DFT results

| compound | symmetry | case | experiment | method | remark | result |
|---|---|---|---|---|---|---|
| cubic SrTiO3 | Pm-3m | - | shear modulus = 115 GPa, Young's modulus = 285 GPa, Poisson's ratio = 0.237, C11 = 311.6 GPa (cubic perovskite, single crystal, 295 K, resonant ultrasound spectroscopy), C12 = 102.5 GPa (cubic perovskite, single crystal, 295 K) | r²SCAN0 | - | aggregate shear modulus 133 GPa; E_iso 329 GPa; Poisson's ratio (polycrystalline average) 0.234; single-crystal elastic constant C11 381 GPa; single-crystal elastic constant C12 118 GPa; single-crystal elastic constant C13 118 GPa |
| cubic barium zirconate | Pm-3m | - | - | HSE06+D3 | - | single-crystal elastic constant C33 346 GPa; single-crystal elastic constant C44 95.1 GPa; single-crystal elastic constant C66 95.1 GPa |
| K2Mn(SO4)2·2H2O | P-1 | - | - | PBE0 | - | lattice parameter along the a axis 6.604 Å; unit cell dimension b 7.479 Å; c-axis lattice parameter 10.748 Å; lattice angle α 72.67 degrees; lattice parameter β 73.81 degrees; γ 68.96 degrees |
| orthorhombic Cs2AgF4 | Cmce | - | - | DFT (r2SCAN) | - | lattice parameter along the a axis 14.309 Å; unit cell dimension b 6.450 Å; c-axis lattice parameter 6.450 Å |
| cubic holmium nitride (HoN) | Fm-3m | - | HoN (Fm-3m): smallest direct gap = 1.48 eV (film, optical spectroscopy) | MS2 | 4f levels left out | calculated smallest valence-to-conduction band separation at the same k-point 0.46 eV |
| tetragonal beryllium iodide (BeI2) | I4_1/acd | - | - | r²SCAN0 | - | calculated bandgap 6.12 eV |
| TlHgCl3 | Pnma | on the r2SCAN+rVV10 structure | band gap = 2.74 eV (single crystal, 292 K, optical absorption edge) | G0W0 from r²SCAN | - | calculated bandgap 4.34 eV |
| c-boron arsenide | - | - | volume = 13.63 Å³/atom (diffraction) | HSE06+D3 | - | mean atomic volume 13.2 Å^3/atom |